{"compound": "barium palladium sulfide BaPdS2", "space_group": "Cmcm, #63", "method": "r²SCAN+rVV10", "highest mode slope [cm-1/GPa]": 4.7, "highest mode Gruneisen parameter": 0.67, "least Gruneisen parameter of modes from 50 cm-1": -0.1, "bulk modulus [GPa]": 49}
{"compound": "SrHfTeO6", "space_group": "P-31c", "method": "r²SCAN", "highest mode slope [cm-1/GPa]": 4.8, "highest mode Gruneisen parameter": 0.58, "least Gruneisen parameter of modes from 50 cm-1": -1.5, "bulk modulus [GPa]": 84}
{"compound": "perovskite GdVO3", "method": "r²SCAN+U", "highest mode slope [cm-1/GPa]": 4.6, "highest mode Gruneisen parameter": 1.36, "least Gruneisen parameter of modes from 50 cm-1": 0.62, "bulk modulus [GPa]": 195}
{"compound": "Cu2GeSeS2", "space_group": "Imm2, #44", "method": "r²SCAN", "highest mode slope [cm-1/GPa]": 6.7, "highest mode Gruneisen parameter": 1.33, "least Gruneisen parameter of modes from 50 cm-1": -0.8, "bulk modulus [GPa]": 77}
{"compound": "Al2AsP", "space_group": "I-42d, #122", "method": "r²SCAN", "highest mode slope [cm-1/GPa]": 7.2, "highest mode Gruneisen parameter": 1.41, "least Gruneisen parameter of modes from 50 cm-1": -1.1, "bulk modulus [GPa]": 83}
{"compound": "thorium aluminum carbide ThAl4C4", "space_group": "I4/m, #87", "method": "r²SCAN", "highest mode slope [cm-1/GPa]": 5.7, "highest mode Gruneisen parameter": 1.21, "least Gruneisen parameter of modes from 50 cm-1": 0.42, "bulk modulus [GPa]": 172}
{"compound": "Cu2O", "space_group": "Imma", "observed": "Cu2O (cuprite, simple cubic, Pn-3m): bulk modulus = 112 GPa (quoted earlier experiment)", "method": "r²SCAN", "highest mode slope [cm-1/GPa]": -1.0, "highest mode Gruneisen parameter": -0.05, "least Gruneisen parameter of modes from 50 cm-1": -2.8, "bulk modulus [GPa]": 35}
{"compound": "strontium gadolinium molybdenum oxide Sr2GdMoO6", "space_group": "P21/c, #14", "method": "r²SCAN+U", "highest mode slope [cm-1/GPa]": 5.4, "highest mode Gruneisen parameter": 1.00, "least Gruneisen parameter of modes from 50 cm-1": 0.32, "bulk modulus [GPa]": 142}
{"compound": "CsErSiS4", "space_group": "P212121, #19", "method": "r²SCAN+rVV10", "highest mode slope [cm-1/GPa]": 7.8, "highest mode Gruneisen parameter": 0.40, "least Gruneisen parameter of modes from 50 cm-1": 0.2, "bulk modulus [GPa]": 29}
{"compound": "PbIBr", "space_group": "Pnma, #62", "method": "r²SCAN+rVV10", "highest mode slope [cm-1/GPa]": 3.1, "highest mode Gruneisen parameter": 0.40, "least Gruneisen parameter of modes from 50 cm-1": -0.7, "bulk modulus [GPa]": 19}
{"compound": "hexagonal Ge2Sb2Te5", "observed": "bulk modulus = 44 GPa (trigonal, 298 K, Birch-Murnaghan fit, K' fixed at 4, high-pressure X-ray diffraction)", "method": "r²SCAN+rVV10", "highest mode slope [cm-1/GPa]": 1.4, "highest mode Gruneisen parameter": 0.21, "least Gruneisen parameter of modes from 50 cm-1": 0.0, "bulk modulus [GPa]": 29}
{"compound": "PdBi intermetallic", "space_group": "P63/mmc, #194", "method": "r²SCAN", "highest mode slope [cm-1/GPa]": 4.4, "highest mode Gruneisen parameter": 2.55, "least Gruneisen parameter of modes from 50 cm-1": 2.3, "bulk modulus [GPa]": 100}